DFT results

## MgPb2Se2Te (space group P-3m1)
DFT (LDA) results
electron effective mass: 0.20 m_e

## titanium dioxide-II (space group Pbcn)
rigid-ion Morse (force field) results
remark: without LO-TO splitting
ω_max(Γ): 853 cm-1
measured: TiO2 (rutile, P42/mnm): highest zone-centre phonon = 826 cm⁻¹ (Raman)

## WTaCN (space group Pmm2), uniaxial [001] strain of -1.5%
PET-OMat-S (machine-learned potential) results
strain energy: 4.273 meV per atom
uniaxial stress (+ tensile, − compressive): -8.664 GPa

## GaInO3 II, +1.5% uniaxial deformation along [0001], cell otherwise fixed
DFT-PBE results
strain energy: 2.069 meV per atom
uniaxial stress (+ tensile, − compressive): 3.869 GPa

## Sn2S3Se, sheet
WC results
remark: doubtful
electron effective mass: 0.35 m_e

## CuPt-ordered InAlP2 (space group R3m)
DFT-PBEsol results
bulk modulus: 76 GPa

## TaNb2N3 (space group P-3m1), at 10 GPa
DFT-r2SCAN results
unit cell dimension a: 3.094 angstrom
c lattice constant: 7.544 angstrom
ρ: 10.85 g/cm³
avg. NN distance rNN: 2.175 angstrom
minimum first-shell coordination distance d_min of Nb: 2.191 angstrom
maximum first-shell Nb–neighbour separation r_max: 2.205 angstrom

## cubic FeKRb2F6
PBE+U results
atomic volume: 18.4 Å³/atom
measured: volume = 17.44 Å³/atom (293 K, diffraction)

## rock-salt barium sulfide (space group Fm-3m), at 1 gigapascals
DFT-PBE results
atomic volume: 32.6 Å³/atom
measured: BaS (Fm-3m) at ambient pressure: volume = 32.58 Å³/atom (diffraction)

## Hf2CN (space group C2/m), atomic ordering with C2/m symmetry
DFT-PBE results
unit cell dimension a: 16.62 angstrom
unit-cell edge length b: 3.203 angstrom
c lattice constant: 5.513 angstrom
ρ: 13.00 g/cm³
avg. NN distance rNN: 2.294 angstrom
angle β between the conventional lattice vectors a and c: 90.02 °

## ZnBa2TeO6 (space group Fm-3m)
PET-OMAD-S (machine-learned potential) results
atomic volume: 13.7 Å³/atom

## PbF2 (space group Fm-3m), +3% shear strain between [110] and [001]
GW (G₀W₀@PBE) results
theoretical band-gap energy: 6.16 eV
measured: unstrained PbF2 (cubic, Fm-3m): band gap = 5.0 eV